DFT results

rock-salt BaTe(110) slab, 22.6 Å thick
functional: HSE06@PBE
ionization energy: 4.45 eV
measured: BaTe (cubic, Fm-3m): ionisation energy 4.8 eV (298 K, photoelectric threshold)

Ga2AlAs3(11-20) slab (P3m1), 8.1 Å thick
functional: MS2
ionization energy: 5.33 eV

InScSe3(11-20) slab (P63/mmc), 8.6 Å thick
functional: rev-vdW-DF2
ionization energy: 5.40 eV

MoSeS (Pm), freestanding sheet, layer count 1
functional: LDA+SOC
ionization energy: 5.73 eV

Ge2STe (Cm), (010) surface, 8.0 Å film
functional: PBE0@PBE
ionization energy: 5.33 eV

wurtzite CdS(10-10) slab, 3.6 Å thick
functional: DFT-PBEsol
ionization energy: 5.73 eV
measured: CdS (P63mc): ionisation energy 7.26 eV (photoemission)

Pb2SeTe(11-20) slab (R-3m), 8.9 Å thick
functional: DFT-HSE06
ionization energy: 5.05 eV

Si3N4, (0001)-cut slab, thickness ≈ 7 Å, Sb substituted for the outermost N
functional: DFT-PBEsol
ionization energy: 5.24 eV

In5P3Sb2(100) slab (Imm2), 4.3 Å thick
functional: PBEsol+D3(BJ)
ionization energy: 5.10 eV

SnGeS4 (P2/m), freestanding sheet, 3-layer slab
functional: DFT (LDA)
ionization energy: 6.49 eV

monoclinic ZrO2(001) slab (P21/c), 8.0 Å thick
functional: DFT (LDA)
ionization energy: 7.46 eV

GeSb2SeTe3, sheet
functional: PBE+D2
remark: doubtful
ionization energy: 4.35 eV

MgZnCl4, freestanding sheet
functional: r²SCAN+D3(BJ)
ionization energy: 8.35 eV

InSbTeSe2, freestanding sheet
functional: DFT-PBEsol
remark: doubtful
ionization energy: 5.02 eV

rock-salt KF(001) slab, 16.0 Å thick
functional: DFT-r2SCAN
ionization energy: 6.37 eV
measured: KF (Fm-3m): ionisation energy 10.44 eV (photoelectric threshold)

In3Ga2PAs4 (R3m), (11-20) surface, 4.2 Å film
functional: DFT-PBE
ionization energy: 5.22 eV

MgBe2As2 (P-3m1), (11-20) surface, 11.3 Å film
functional: DFT (LDA)
ionization energy: 4.78 eV

Li4OI2, freestanding sheet
functional: DFT-PBEsol
ionization energy: 6.01 eV

Bi3SbTe6 (Pm), freestanding sheet, layer count 1
functional: rev-vdW-DF2
ionization energy: 5.43 eV

LiCuBr2 (Pmn21), (100) surface, 8.0 Å film
functional: DFT-PBE
ionization energy: 5.11 eV

1T-SnSe2 (P-3m1), freestanding sheet, 4-layer slab
functional: HSEsol
ionization energy: 6.42 eV

AgRhO2 (P63/mmc), (10-10) surface, 10.6 Å film
functional: DFT-PBEsol
ionization energy: 4.74 eV

CdO, (110)-cut slab, thickness: approx. 14 Å
functional: HSE06@PBE
ionization energy: 6.81 eV

PbSnO2(110) slab (Imma), 7.9 Å thick
functional: DFT (LDA)
ionization energy: 4.92 eV